First-principles data

Task: estimate the r²SCAN result for Ir2CoZn (I-4m2).
Answer: density of states within about 0.2 eV of the Fermi level 0.806 states/eV per atom and mean Fermi velocity 3.233 10⁵ m/s

Task: estimate the PBEsol result for Si-site As (next to 3 Ge and 1 Si) in Ge3Si (C2) (site fraction 1/6).
Answer: substitution energy 0.26 eV

Q: What does MACE-MPA-0+D3(BJ) (machine-learned potential) give for P-site As in a sheet of RhPCl2 (site fraction 1/9)?
A: The substitution energy is 0.43 eV.

Task: estimate the r²SCAN result for Cd-site vanadium in wurtzite cadmium telluride (site fraction 1/18).
Answer: net spin moment of the cell 3 μB and largest spin moment on one atom 2.697 μB

Q: What does v2-sregTM give for C15 NbCo2?
A: The density of states within about 0.4 eV of the Fermi level is 1.500 states/eV per atom.

Task: estimate the r²SCAN result for Ba5V5O14 (P-3m1).
Answer: formation energy -2.97 eV/atom

Task: estimate the SevenNet-l3i5 (machine-learned potential) result for Ni8Zr7Ti (I4/mmm).
Answer: formation energy -0.36 eV/atom

Task: estimate the HSE06 result for a ZrIn3(100) slab (I4/mmm) (film thickness 4.2 Å).
Answer: calculated band gap 0.00 eV

Q: What does PBEsol give for Ta4NiPt (I422)?
A: The bulk modulus is 243 GPa.

Task: estimate the PBEsol result for Mg2Pd5Al (Pbam).
Answer: density of states within about 0.4 eV of the Fermi level 0.241 states/eV per atom, shear modulus (Hill average) 59.16 GPa, Young's modulus (Hill average) 156.2 GPa, Poisson's ratio (Hill average) 0.320, longitudinal speed of sound in a polycrystal 5.099 km/s and transverse speed of sound in a polycrystal 2.624 km/s

Q: What does HSE06 give for LaIrSbO (P4/nmm)?
A: The calculated band gap is 0.00 eV.

Q: What does HSE06 give for the (100) surface of Ga3Al2As2Sb3 (I-4m2) (4.2 Å film) (remark: doubtful: the cells may differ in a second way, such as a distortion that only some of them made, so their differences needn't come from the stated change)?
A: The calculated smallest direct gap is 1.641 eV.

Q: What does r²SCAN give for YZrGe (I4/mmm)?
A: The formation energy is -0.80 eV/atom.

Q: What does HSE06 give for a B3NPAs(010) slab (Cm) (film thickness 5.9 Å)?
A: The calculated band gap is 2.22 eV.

Task: estimate the HSE06 result for the (100) surface of BaY2NiO5 (Immm) (3.7 Å film) (remark: not the ground state).
Answer: surface energy 1.03 J/m2

Task: estimate the PBEsol result for Ag7Sn3 (C2/m).
Answer: volume 18.7 Å³/atom

Task: estimate the PBEsol result for Bi-site Sn in Ca2ScBiO6 (P2_1/c) (site fraction 1/4).
Answer: net spin moment of the cell 1 μB and largest spin moment on one atom 0.118 μB

Q: What does PBEsol give for Ni4MnFe3 (I4/mmm)?
A: The bulk modulus is 198 GPa.

Q: What does PBEsol give for a MnCu4S5(100) slab (I-4) (film thickness 4.0 Å)?
A: The mean distance to the nearest neighbour is 2.145 Å, the distance between the film's outermost nuclei is 2.803 Å and the shortest distance between two atoms is 2.108 Å.

Q: What does PBEsol give for neutral Cu at an interstitial site in Cd2SnGeAs4 (I-42m) (supercell size: 32 atoms)?
A: The density of states within about 0.4 eV of the Fermi level is 0.155 states/eV per atom.

Q: What does r2SCAN+D3(BJ) give for O-site Br in zircon-type lutetium orthovanadate (I4_1/amd) (site fraction 1/24)?
A: The substitution energy is 4.46 eV.

Q: What does PBEsol give for a Ba2Sr3Pd(100) slab (Immm) (film thickness 4.4 Å)?
A: The work function is 2.58 eV.

Q: What does rMS-RPBEl give for a neutral Be-on-Mg antisite in MgBeZn2O4 (I-42m) (40-atom cell, from the pure elements) (remark: doubtful: it includes the strain energy of another functional's geometry)?
A: The formation energy is 0.23 eV.

Q: What does HSE06 give for Ti2Ru3Ni2Al3 (P4mm)?
A: The density of states within about 0.4 eV of the Fermi level is 0.214 states/eV per atom.

Task: estimate the HSE06 result for Sc-site Cd in Sc3GaO6 (R-3) (site fraction 1/12).
Answer: calculated widest gap near the Fermi level 4.860 eV, calculated gap between filled and empty levels 0.975 eV, net spin moment of the cell 1 μB and largest spin moment on one atom 0.517 μB

Q: What does WC give for a MoSi2-type OsAl2(001) slab (film thickness 8.3 Å) (remark: doubtful: it includes the strain energy of another functional's geometry)?
A: The surface energy is 2.12 J/m2.

Q: What does r²SCAN give for Ag substituting for Ca in Ca2Ir3O8 (R-3m) (1 in 4)?
A: The lattice constant a is 6.262 Å, the lattice constant c is 15.14 Å, the mean distance from the doped site to its 6 nearest neighbours is 2.457 Å and the change in volume per atom is 0.121 %.

Q: What does vdW-DF2 give for RuPtNi3Al5 (P4mm)?
A: The density of states within about 0.2 eV of the Fermi level is 0.398 states/eV per atom.

Q: What does r²SCAN give for CaLaIr4AsP3 (Imm2)?
A: The volume is 18.2 Å³/atom.

Q: What does LC-ωPBE give for Mg2NF (Fd-3m)?
A: The calculated band gap is 7.42 eV.

Task: estimate the LDA result for Zr substituting for Mg in MgTe (F-43m) (1 in 16).
Answer: calculated widest gap near the Fermi level 2.185 eV and calculated gap between filled and empty levels 0.000 eV
As measured, undoped MgTe (F-43m) has a band gap of 3.5 eV (quoted in the Experimental column of Table 1).

Task: estimate the PBEsol result for AlGa3P2As2 (P-1).
Answer: electron effective mass 0.22 m_e